compound & symmetry & case & theory & remark & result & measured \\
\hline
Ti2ZnSn & P4/mmm & neutral Sn vacancy, 32-atom cell & r²SCAN & - & D(E) averaged from about 0.4 eV below to about 0.4 eV above E$_F$ 0.840 states/eV per atom & - \\
Br6 Cs1 Sb1 Sn1 & P312, no. 149 & - & PBEsol & - & a-axis lattice constant 7.434 Å; unit-cell edge length c 7.932 Å; crystallographic density D$_x$ 3.730 g/cm3; average nearest-neighbor distance ⟨d$_{NN}$⟩ 2.912 Å; minimum distance between any two atoms 2.808 Å & - \\
Al3 Ni1 Pt1 Ru1(110) surface & P4mm, no. 99 & 6.4 Å film & HSE06 & doubtful & D(E) averaged from about 0.2 eV below to about 0.2 eV above E$_F$ 0.221 states/eV per atom & - \\
Y5SnTe4 & I4/m & neutral H interstitial, 30-atom cell, from the pure elements & MS-B86bl & doubtful: it includes the strain energy of another functional's geometry & formation enthalpy 0.3 eV & - \\
chalcopyrite AgInSe2 & I-42d & Cr substituting for In, 1 in 8 & LC-ωPBE & - & net magnetic moment of the simulation cell (spin only) 3 μ_B; max. atomic spin moment m$_s$ 3.355 μ_B & - \\
Zr4CN3 & P4/mmm & (110) surface, 4.6 Å film & r²SCAN & - & average nearest-neighbor distance ⟨d$_{NN}$⟩ 2.216 Å; film thickness (nucleus to nucleus) 2.430 Å; minimum distance between any two atoms 2.162 Å & - \\
Al3 N5 Sc2 & Imm2, no. 44 & $\mathrm{C_{N}}$ defect (next to 4 Al), 1 in 25 & r²SCAN & - & substitutional energy 4.6 eV & - \\
Ba1 Ga2 Ni1 & Cmcm, no. 63 & - & PBEsol & - & D(E) averaged from about 0.4 eV below to about 0.4 eV above E$_F$ 0.574 states/eV per atom & - \\
Al1 In2 O6 V1 & R3, no. 146 & $\mathrm{Mn_{V}}$ defect, 1 in 4 & r2SCAN+rVV10 & - & substitutional energy 1.6 eV & - \\
Cr2 Pt4 Rh3(100) surface & C2/m, no. 12 & 8.1 Å film & TM & not the ground state; doubtful & D(E) averaged from about 0.2 eV below to about 0.2 eV above E$_F$ 1.346 states/eV per atom; spin polarization near E$_F$ 32.16 %; max. atomic spin moment m$_s$ 3.140 μ_B & - \\
Lu1 O3 Y1(11$\bar{2}$0) surface & R3c, no. 161 & 5.7 Å film & WC & - & electron affinity (EA) 1.6 eV & - \\
I5 In2 Tl3 & C2/m, no. 12 & - & HSE06 & - & E$_{form}$ -0.7 eV per atom & - \\
Ag2 Fe1 Ge1 Se4 & Pmn2$_1$, no. 31 & neutral $\mathrm{Ge_{i}}$ defect, 32-atom cell, from the pure elements & HSE06 & doubtful: it includes the strain energy of another functional's geometry & formation enthalpy 2.7 eV & - \\
As1 In4 P2 Sb1 & Pmm2, no. 25 & $\mathrm{Ge_{P}}$ defect (site 3 of 3), 1 in 8 & vdW-DF2 & doubtful: it includes the strain energy of another functional's geometry & substitutional energy 0.9 eV & - \\
HgMg2TeSSe & Pm & - & PBEsol & - & enthalpy of mixing ΔH$_{mix}$ from the P3m1 end members HgMg$_2$S$_2$Se and HgMg$_2$Te$_2$Se 11.42 meV/atom & - \\
Zr2CrTi2Mn & Cmcm & - & PBEsol & doubtful: the cell and its end members may not have kept one structure & enthalpy of mixing ΔH$_{mix}$ from the P63/mmc end members Zr$_2$CrMn$_3$ and Zr$_2$CrTi$_3$ -46.92 meV/atom & - \\
Cl2 Cs2 F4 Ti1 & C2/m, no. 12 & $\mathrm{Br_{Cl}}$ defect, 1 in 8 & r2SCAN0 & - & calculated largest energy gap near the Fermi level 5.435 eV; calculated E$_{gap}$ (HOMO-LUMO) 5.435 eV & - \\
Bi1 Mg14 Nb1 & P$\bar{6}$m2, no. 187 & neutral $\mathrm{v_{Mg}}$ defect (next to 1 Bi, 10 Mg and 1 Nb), 48-atom cell, from the pure elements & r2SCAN+SOC & doubtful: it includes the strain energy of another functional's geometry & formation enthalpy 0.9 eV & - \\
CdZn3Te4 & R3m & neutral Cd-on-Te antisite (site 4 of 4), 32-atom cell, from the pure elements & AM05 & doubtful: it includes the strain energy of another functional's geometry & formation enthalpy 3.0 eV & - \\
Cd1 Hg1 Se2 & P3m1, no. 156 & neutral $\mathrm{Cd_{Hg}}$ defect (site 2 of 3), 36-atom cell, from the pure elements & PBEsol & - & formation enthalpy -0.7 eV & - \\
chalcopyrite CuInSe2 & I-42d & Ni substituting for Cu, 10% Ni & MS1 & doubtful: the moment doesn't fit the electron count, so bands are partly filled on this k-mesh & net magnetic moment of the simulation cell (spin only) 1.25 μ_B; max. atomic spin moment m$_s$ 0.977 μ_B & - \\
Al1 Au4 Y5(110) surface & P4/mmm, no. 123 & 7.5 Å film & HSE06 & doubtful: it includes the strain energy of another functional's geometry & surface energy 1.1 J/m2 & - \\
InGaTe3 & P21/c & (001) surface, 5.5 Å film & PBEsol & - & IP 5.3 eV & - \\
Hf1 W1 Zn4 & F$\bar{4}$3m, no. 216 & neutral $\mathrm{Hf_{Zn}}$ defect, 24-atom cell, from the pure elements & WC & doubtful: it includes the strain energy of another functional's geometry & formation enthalpy 1.0 eV & - \\
Co2 Pt1 Si2 & - & (100)-oriented film, about 13 Å thick (on the ordered crystal's own axes), with Ir for the outermost Co & PBEsol & - & work function 5.0 eV & - \\
Au4 In1 O8 Sb3 & R$\bar{3}$m, no. 166 & - & PBEsol & - & volume per atom 16 Å³/atom & - \\
Pt1 S4 V1 & C2/m, no. 12 & - & r2SCAN+rVV10 & - & volume per atom 18 Å³/atom & - \\
In2 N4 Sc1 Y1(100) surface & I$\bar{4}$m2, no. 119 & 4.7 Å film & vdW-DF3-opt1 & - & calculated energy band gap 0.9 eV & - \\
Fe2 Ir1 Ti1 & F$\bar{4}$3m, no. 216 & neutral $\mathrm{v_{Fe}}$ defect (next to 4 Fe and 4 Ti), 32-atom cell & EV93 & - & D(E) averaged from about 0.4 eV below to about 0.4 eV above E$_F$ 0.532 states/eV per atom; spin polarization near E$_F$ -17.49 %; net magnetic moment of the simulation cell (spin only) 36.84 μ_B; max. atomic spin moment m$_s$ 2.915 μ_B & - \\
Ir1 Rh1(001) surface & Pmmn, no. 59 & 10.8 Å film & PBEsol+DMFT & - & largest paramagnetic-state d-shell local moment at long times 0.163 μ_B; maximum equal-time d-shell moment 1.306 μ_B; quasiparticle mass renormalization 1.148 & - \\
Cu2 Ga1 In1 Te4 & I$\bar{4}$2m, no. 121 & - & HSE06 & - & calculated largest energy gap near the Fermi level 0.818 eV; calculated E$_{gap}$ (HOMO-LUMO) 0.818 eV & Cu2 Ga1 In1 Te4 (alloy, I-42d): band gap 1.27 eV (film, optical absorption) \\
HfS & I41md & (110) surface, 17.9 Å film & r²SCAN & doubtful: the gap is so narrow that the bands may be crossed or inverted & calculated energy band gap 0.1 eV & - \\